Calculated properties

Calculations on Mn2TiWO6 [P21/c] with r²SCAN+U yield a magnetic moment of 0.00 μB per atom.

Calculations on Sr2CuNiCoFeN4 [P2] with r2SCAN yield a magnetic moment of 0.00 μB per atom.

With r²SCAN+U, we obtain for La2VO5 [P212121, #19] (remark: the magnetic order is undecided) a magnetic moment of 0.12 μB per atom.

Calculations on ordered Mg0.8Hg0.2O [C2/m, #12] with r²SCAN+rVV10 yield a magnetic moment of 0.00 μB per atom.

With r²SCAN+rVV10, we obtain for Zn3InBi3 [C222, #21] a magnetic moment of 0.00 μB per atom.

Calculations on RhSiSb [C2/m, #12] with r²SCAN+rVV10 yield a magnetic moment of 0.00 μB per atom.

Calculations on double perovskite NiMnSc2O6 with r²SCAN+U yield a magnetic moment of 0.50 μB per atom.

With r²SCAN+rVV10, we obtain for BiGeS4 [P-1, #2] a magnetic moment of 0.00 μB per atom.

Calculations on Ba2NiPdO5 [Pmma, #51] with r²SCAN+U yield a magnetic moment of 0.00 μB per atom.

Calculations on ordered Ta0.5Nb0.5SiN3 [P21, #4] with r2SCAN yield a magnetic moment of 0.00 μB per atom.

With r²SCAN+rVV10, we obtain for Sn2SbO6 [C2, #5] a magnetic moment of 0.00 μB per atom.

Calculations on BaAlRhO4 [R-3m, #166] with r2SCAN yield a magnetic moment of 0.00 μB per atom.

Calculations on Ti2RuO6 [Pmn21, #31] with r2SCAN yield a magnetic moment of 0.00 μB per atom.

With r2SCAN, we obtain for ordered Cs0.5Rb0.5PaTe3 [Fm-3m, #225] a magnetic moment of 0.00 μB per atom.

With HSE06, we obtain for Ca2RuSbO7 [Imma, #74] a magnetic moment of 0.00 μB per atom.

Calculations on Ga2SiO5 [Pnma, #62] with r2SCAN yield a magnetic moment of 0.00 μB per atom.

Experimentally, Fe5SiB2 (I4/mcm) has a net moment of 1.13 μB/atom (at 5 K, from the magnetisation in 5 T, on a polycrystal). Calculations on Fe5SiB2 [I4/mcm, #140] with PBEsol yield a magnetic moment of 0.97 μB per atom.

Calculations on Ta2Te5 [C2/m] with r²SCAN+rVV10 yield a magnetic moment of 0.00 μB per atom.

With r2SCAN, we obtain for Tc4Os3Al [P-6m2] a magnetic moment of 0.00 μB per atom.

Calculations on FeRhBe2 [Fm-3m, #225] with r2SCAN (remark: the magnetic order is undecided) yield a magnetic moment of 0.60 μB per atom.

Calculations on NaCa6Ni3O12 [C2, #5] with r²SCAN+U yield a magnetic moment of 0.05 μB per atom.

With r2SCAN, we obtain for PtAlNbO6 [P21] a magnetic moment of 0.00 μB per atom.

Calculations on BaSi(PO4)2 [C2/m] with r²SCAN+rVV10 yield a magnetic moment of 0.00 μB per atom.

Calculations on CaSn2 [P63/mmc] with r²SCAN+rVV10 yield a magnetic moment of 0.00 μB per atom.